Simulation summary

[GGA-PBEsol] Ta₅Nb [P2/m, monoclinic], (100) slab, 5.7 Å film: workfunction = 3.75 eV
[GGA-PBEsol] marcasite-type ruthenium diantimonide, (010) slab, 13.3 Å film: workfunction = 4.67 eV
[WC] HfWO₄, (010) film, about 10 Å thick ({110} on the underlying tetragonal axes), with S for the outermost O: workfunction = 4.25 eV
[GGA-PBEsol] MoPt2-type VNi₂, (010) slab, 8.9 Å film: workfunction = 4.14 eV
[GGA-PBE] CdI2-type ferrous bromide, sheet, 2 layers: workfunction = 5.11 eV
[GGA-PBE] ordered Hf₀.₅Zr₀.₅N [I4₁/amd, tetragonal], (001) slab, 9.0 Å film: workfunction = 2.16 eV
[LDA] TaSnS₄ [P2/m, monoclinic], sheet, 2 layers: workfunction = 5.81 eV
[GGA-PBE] TaWS₄, sheet: workfunction = 5.88 eV
[r²SCAN] NaHg [Cmcm, orthorhombic], (001) slab, 10.7 Å film: workfunction = 2.85 eV
[GGA-PBEsol] PdNiGe [Pmn2₁, orthorhombic], (100) slab, 3.9 Å film: workfunction = 4.75 eV
[LDA] graphite (carbon) [P6₃/mmc, hexagonal], sheet, 1 layer (remark: doubtful): workfunction = 4.61 eV [experiment: C (graphene, P63/mmc): work function 4.5 eV (monolayer, UPS)]
[GGA-PBE] ScCuP₂ [P4/nmm, tetragonal], (100) slab, 3.6 Å film: workfunction = 4.63 eV
[r2SCAN+D3(BJ)] vulcanite (copper(II) telluride), sheet, 3 layers: workfunction = 4.51 eV
[GGA-PBEsol] Zr₄CN [Cmmm, orthorhombic], (100) slab, 7.6 Å film: workfunction = 3.50 eV
[PBE+D3(BJ)] VSnS₃Se [P2₁/m, monoclinic], sheet, 1 layer (remark: doubtful): workfunction = 5.65 eV
[GGA-PBEsol] AgCuIn₄ [Cmme, orthorhombic], (110) slab, 7.0 Å film: workfunction = 4.19 eV